Computed values

Calculations on Li$_2$CoF$_4$ (space group Imma) with Boltzmann equation in r²SCAN+U (remark: without scattering by spins) yield a ratio of the best direction's lattice thermal conductivity to the worst's at 300 K by the Boltzmann equation in r2SCAN+U of 1.50, a lattice thermal conductivity in its worst direction at 300 K by the Boltzmann equation in r2SCAN+U of 4.16 W/(m K) and a mean lattice thermal conductivity in r2SCAN+U at 300 K of 4.90 W/(m K).

Calculations on ordered Mg$_{0.2}$Zn$_{0.8}$O (space group C2/m) with DFT-HSE06 yield a calculated band gap of 3.21 eV. As measured, Mg0.2Zn0.8O (wurtzite, P63mc) has a band gap of 3.58 eV (film, 300 K, UV-Vis transmittance and reflectance).

Calculations on K2HgSnSe4 (space group I-42m) with r²SCAN+rVV10 yield a volume of 28.0 Å³ per atom. Measurements on it find a volume of 28.27 Å³/atom (diffraction).

Calculations on AlSiO$_3$ (space group P-31m) with r²SCAN+rVV10 yield a density of 3.20 g/cm³, an energy above competing phases of 88 meV/atom and a cohesive energy of 6.40 eV/atom.